First-principles data

## Mo
r²SCAN results
volume per atom: 16 Å³ per atom
experiment: volume = 15.59 Å³/atom (diffraction)

## C5MoTi2Zr2 (R3m, rhombohedral)
MACE-MPA-0 (machine-learned potential) results
volume per atom: 11 Å³ per atom

## Mo2S3Se (P-3m1, trigonal)
r²SCAN+D3(BJ) results
volume per atom: 18 Å³ per atom

## SnGeSi2O8 (Pm)
rigid-ion Morse (force field) results
volume per atom: 9 Å³ per atom